DFT results

Crystal; Space group; System; Theory; Computed energy gap [eV]; measured
Zn₂Pd; Fm3̄m, #225; in the unit cell of PdAl₂; HSE; 0.00; -
Al2S3; C2/m; -; HSE; 2.48; Al2S3 (α, P61): band gap = 4.1 eV (300 K)
alpha-quartz GeO₂; -; -; SCAN; 4.02; band gap = 6.6 eV (hexagonal, quartz type)
Rb₂CsAt₃; P3̄m1, #164; -; GGA-PBEsol; 2.99; -
V₂LuLaO₈; I4̄m2, #119; -; MS0; 3.34; -
Zn3LaAl8; P3m1; on the lattice of Mg3LaAl8; r2SCAN+SOC; 0.00; -
CuCrTe₄; P2/m, #10; biaxially strained by -1.5% in the (100) plane; HSEsol; 0.00; -
Li₂Ti; P6/mmm, #191; in the unit cell of TiAg₂; HSE; 0.00; -
HgSrBaSb₂; Cmc2₁, #36; -; r2SCAN+D4; 0.38; -
Ag₂ScLaF₈; I4/mmm, #139; -; HSE; 4.77; -
PbSnSSe; Cm; -; HSE; 1.33; -
GaScN₂; P2/m, #10; -; LDA; 1.14; -
LiSrZnF6; P312; +0.75% biaxial strain in the (0001) plane; HSE; 0.00; -
wurtzite InSb; -; -; GGA-PBEsol; 0.00; InSb (cubic, F-43m): band gap = 0.18 eV (300 K)
Cd₅Se₃Te₂; R3m, #160; -1.5% axial strain in the [0001] direction; HSE; 1.04; CdSe0.6Te0.4 (hexagonal, P63mc): band gap = 1.55 eV (film, optical absorption)
TlGaOs; I4mm, #107; -; HSE03; 0.00; -